DFT results

Formula & Symmetry & System & Method & Remark & Result & lab value \\
\hline
AlB$_3$P$_4$ & No. 25 & at p = 1 GPa & PBE+D3(BJ) & - & volume per atom 16.3 Å^3/atom & - \\
ordered Sn$_{0.25}$Si$_{0.75}$O$_2$ & No. 5 & - & rigid-ion Morse (force field) & without LO-TO splitting & highest-frequency Γ mode without LO–TO splitting 1057 cm^-1 & - \\
BN & F-43m & +1.5% biaxial strain in the (111) plane & GFN1-xTB (tight binding) & - & strain-induced change in total energy 8.354 meV/atom; mean in-plane normal stress in the tension-positive convention 14.67 GPa & - \\
wurtzite indium mononitride & - & biaxial ε$_∥$ = -2.4%, (11$\bar{2}$0) plane & WC & - & volume per atom 15.1 Å^3/atom & unstrained InN (P63mc): volume = 15.39 Å³/atom (diffraction) \\
cubic sodium metatantalate & - & +3% [001] uniaxial strain, lateral dimensions fixed & PBE & - & computed bandgap energy 2.18 eV & unstrained NaTaO3 (orthorhombic, Pnma): band gap = 4.1 eV (direct) \\
Zr$_4$CP$_4$ & No. 139 & ε$_{biax}$ = +1.5% in the (001) plane, all other strains zero & PBEsol & - & mean nearest-neighbor separation 2.465 Å; shortest Zr–X distance (X in the first shell) 2.327 Å; d$_{max}$ from Zr to its first coordination shell 2.553 Å & - \\
Zr$_2$TiN$_3$ & No. 11 & biaxial ε$_∥$ = -2%, (010) plane & PBEsol & - & volume per atom 10.7 Å^3/atom & - \\
ordered Hg$_{0.75}$Zn$_{0.25}$S$_{0.5}$Se$_{0.5}$ & No. 156 & - & PBEsol & - & computed bandgap energy 0.00 eV & - \\
rock-salt LiCl & Fm-3m & - & PBE+D3(BJ) & - & volume per atom 15.9 Å^3/atom & volume = 17.00 Å³/atom (diffraction) \\
α-zirconium & - & biaxial ε$_∥$ = -2.4%, (0001) plane & PET-MAD-S 1.6 (machine-learned potential) & - & strain-induced change in total energy 14.63 meV/atom; mean in-plane normal stress in the tension-positive convention -4.147 GPa & - \\
Sb$_2$Se$_2$Te & - & two-dimensional crystal, strained +1.5% along both in-plane axes & HSE06@PBE & - & computed bandgap energy 0.96 eV & - \\
CuGaAsCl & I212121 & - & PBE & doubtful: the gap is so narrow that the bands may be inverted & m$_e$* 0.08 m0 & - \\
ordered Hf$_{0.5}$Ti$_{0.5}$N & No. 59 & biaxial ε$_∥$ = +3%, (001) plane & PBEsol & - & D(E) averaged from about 0.2 eV below to about 0.2 eV above E$_F$ 0.387 states/eV per atom; strain-induced change in total energy 30.96 meV/atom; mean in-plane normal stress in the tension-positive convention 15.61 GPa & - \\
Ruddlesden-Popper Sr$_2$HfO$_4$ & - & biaxial ε$_∥$ = -0.8%, (100) plane & MACE-MPA-0 (machine-learned potential) & - & strain-induced change in total energy 1.782 meV/atom; mean in-plane normal stress in the tension-positive convention -2.335 GPa & - \\
In$_4$Ga$_3$P$_2$As$_5$ & No. 160 & biaxial ε$_∥$ = -1.2%, (0001) plane & PBE & - & volume per atom 25.8 Å^3/atom & - \\
ordered Zr$_{0.5}$Ti$_{0.5}$Si$_{0.5}$Ge$_{0.5}$ & No. 25 & +1.5% [100] uniaxial strain & PBEsol & - & volume per atom 16.6 Å^3/atom & - \\
ScBiMn2O6 & R3 & - & rSCAN & - & highest spin moment of any atom 4.015 Bohr magnetons & - \\
titanium(IV) oxide & No. 137 & - & PBE & doubtful & volume per atom 10.2 Å^3/atom & TiO2 (P42/mnm): volume = 10.38 Å³/atom (diffraction) \\
ordered W$_{0.75}$Mo$_{0.25}$Se$_3$ & No. 123 & - & PBEsol & doubtful & D(E) averaged from about 0.4 eV below to about 0.4 eV above E$_F$ 0.697 states/eV per atom & - \\
ordered Sn$_{0.5}$Si$_{0.5}$O$_2$ & No. 31 & - & PET-MAD-S 1.6 (machine-learned potential) & - & volume per atom 9.9 Å^3/atom & - \\
ordered CoNiSi$_{0.5}$Ge$_{0.5}$ & No. 156 & at p = 2.5 GPa & MACE-MPA-0 (machine-learned potential) & - & volume per atom 11.1 Å^3/atom & - \\
Na2MoO4 & Cmcm & - & PBE & doubtful & m$_e$* 4.98 m0 & - \\
ordered Sc$_{0.5}$In$_{0.5}$N & No. 166 & at p = 8 GPa & PBE0 & - & computed lowest direct band-gap energy E$_{dir}$ 4.818 eV & - \\
K$_3$BiNb$_2$O$_9$ & No. 99 & ε$_{biax}$ = +3.6% in the (001) plane, all other strains zero & PBE & doubtful & strain-induced change in total energy 33.74 meV/atom & - \\
ZrSSe & P3m1 & -2.4% uniaxial strain along [11-20] & r2SCAN & - & computed bandgap energy 0.40 eV & ZrSSe (P-3m1): band gap = 1.46 eV (single crystal, n-type, approximate) \\
Hf2Ti2C3N & R3m & - & PBE & - & D(E) averaged from about 0.2 eV below to about 0.2 eV above E$_F$ 0.185 states/eV per atom & - \\
Be$_3$ZnO$_3$S & No. 6 & - & PBE & doubtful & directionally averaged hole effective mass (harmonic mean) 0.587 m0 & - \\
Si3GeO8 & R-3 & +3% biaxial strain in the (0001) plane & HSE06@PBE & - & computed lowest direct band-gap energy E$_{dir}$ 3.648 eV & - \\
aluminum(III) oxide & No. 148 & - & vdW-DF & - & volume per atom 9.4 Å^3/atom & Al2O3 (R-3c): volume = 8.48 Å³/atom (diffraction) \\
ordered Cd$_{0.5}$Zn$_{0.5}$S$_{0.2}$Se$_{0.8}$ & No. 8 & - & PBE & - & m$_e$* 0.08 m0 & - \\
La$_5$YO$_9$ & No. 146 & biaxial ε$_∥$ = +3.6%, (0001) plane & PBEsol & - & directionally averaged hole effective mass (harmonic mean) 2.056 m0 & - \\
In$_3$PAs$_2$ & No. 156 & - & PBE & - & bulk modulus B 52 GPa & - \\